DFT results

| crystal | symmetry | case | functional | remark | result | experiment |
|---|---|---|---|---|---|---|
| ordered Hf0.5Zr0.5O2 | Pc | +1.5% uniaxial strain along [001] | r²SCAN | - | calculated E_g^dir 4.394 eV | - |
| Mg1 Sc2 Se4 | Fd-3m | on the lattice of MgSc2S4 | GGA-PBEsol | - | conduction-band effective mass 0.41 m0 | - |
| AlLuO3 | P-3m1 | - | GGA-PBE | - | directionally averaged hole effective mass (harmonic mean) 0.980 m0 | - |
| Co1 Ge1 Ni1 Si1 | P21/m | +1.5% uniaxial strain along [001] | MACE-MPA-0 (machine-learned potential) | - | volume 12.7 Å³ per atom | - |
| S3 Se1 Te1 Zn5 | Imm2 | - | rev-vdW-DF2 | doubtful: it includes the strain energy of another functional's geometry | formation energy -0.74 eV per atom | - |
| Cd1 Hg1 Te3 Zn1 | Cm | - | Stillinger-Weber (force field) | - | volume 31.9 Å³ per atom | - |
| ordered CuTe0.5Se0.5 | P-6m2 | - | GGA-PBEsol | - | volume 21.9 Å³ per atom | - |
| Cd1 Gd1 Hg1 Pt1 | F-43m | - | GGA-PBE | - | N(E) within ~0.2 eV of E_F 0.603 states/eV per atom; ⟨v_F⟩ 6.554 10⁵ m/s; spin polarisation near the Fermi level -1.86 %; G_H 15.60 GPa; isotropic Young's modulus in the Voigt–Reuss–Hill (VRH) scheme 44.05 GPa; elastic stiffness constant C11 97.99 GPa | - |
| Cd1 P2 Sn1 | R3m | - | LDA | - | volume 24.7 Å³ per atom | - |
| Ga1 Lu1 O3 | P63/mmc | - | GGA-PBEsol | - | lowest zone-center optical phonon frequency (negative if imaginary) 73.51 cm⁻¹ | - |
| Al1 Ga1 N1 Sb1 | R3m | - | GGA-PBE | doubtful | ⟨v_F⟩ 8.907 10⁵ m/s | - |
| Cr1 Ta2 Ti1 W2 | C2/m | - | GGA-PBEsol | - | minimum first-shell distance around Ti 2.534 Å; longest center-to-vertex distance in the Ti coordination polyhedron 2.603 Å | - |
| ordered CdSe0.375Te0.625 | Pm | -1.2% uniaxial strain along [010] | mBJ | - | calculated E_g^dir 1.379 eV | - |
| ordered Mg0.5Zn0.5O | Pm | +2% biaxial strain in the (010) plane | rigid-ion Morse (force field) | - | strain energy 4.375 meV per atom; average in-plane normal stress (+ tensile, − compressive) 3.101 GPa | - |
| ordered Sn0.125Si0.375Ge0.5 | I212121 | - | MACE-MPA-0 (machine-learned potential) | - | volume 23.3 Å³ per atom | - |
| Ba1 Cl1 N1 Na2 | P4/mmm | - | r²SCAN | - | N(E) within ~0.2 eV of E_F 0.178 states/eV per atom | - |
| K1 Li1 Nb2 O6 | R32 | at 8 GPa | LDA | - | calculated band gap E_g 1.93 eV | - |
| C1 N2 Ta3 | Amm2 | +2.4% uniaxial strain along [100] | GGA-PBEsol | - | strain energy 12.34 meV per atom; uniaxial stress σ (positive in tension) 14.32 GPa | - |
| wurtzite BP | P63mc | at 10 GPa | GGA-PBEsol | - | volume 10.9 Å³ per atom | BP (F-43m) at ambient pressure: volume 11.68 Å³/atom (diffraction) |
| Nb2Se2STe | - | sheet, +2% uniaxial strain in its plane, at right angles to a shortest lattice vector | r²SCAN | - | N(E) within ~0.2 eV of E_F 0.765 states/eV per atom | - |
| Cd1 Hf4 Pt1 | C2/m | - | GGA-PBEsol | - | formation energy -0.40 eV per atom | - |
| Bi1 K1 O6 Zr2 | C2/m | - | HSE06@PBE | - | calculated band gap E_g 4.09 eV | - |
| Mo2 N3 W1 | P-3m1 | -0.8% biaxial strain in the (0001) plane | LAK | - | N(E) within ~0.4 eV of E_F 0.440 states/eV per atom | - |
| Co1 Ti1 | Pm-3m | - | r²SCAN | - | incompressibility 161 GPa | bulk modulus 154 GPa |